First-principles data

## W (Im-3m), (311) surface, unreconstructed, vicinal to (211)
GGA-PBEsol results
remark: not checked against measurements
work function: 4.18 eV
experimental value: work function 4.46 eV ((311) face)

## Rh (rhodium metal) (Fm-3m), cleavage through a sheet of Mo on Rh sites in the (111) plane, molybdenum sheet concentration 4.0/nm², equivalent to 1 in every 4 primitive planar cells, neutral supercell, split at an interlayer distance of 2.19 Å and then relaxed, Mo on the exposed face
r²SCAN results
remark: r2SCAN probably overstates the clean faces' magnetism
work function (of the face with Mo): 5.11 eV

## Ir (iridium) (Fm-3m), cleavage through a sheet of Li on Ir sites in the (111) plane, lithium sheet concentration 3.91/nm², equivalent to 1 in every 4 primitive planar cells, neutral supercell, split at an interlayer distance of 2.22 Å and then relaxed, Li on the exposed face
r²SCAN results
work function (of the face with Li): 5.03 eV

## TiN (Fm-3m), (375) surface, unreconstructed, vicinal to Ti-ended (111), lowest-energy edge termination in PBEsol at midway chemical potentials, whose least coordinated atom is Ti with 3 neighbours, with 1 more N atom per period than the crystal and its terraces would have
RPBE on rescaled PBEsol geometries results
remark: not checked against measurements
work function: 3.71 eV
experimental value: TiN (Fm-3m): work function 3.74 eV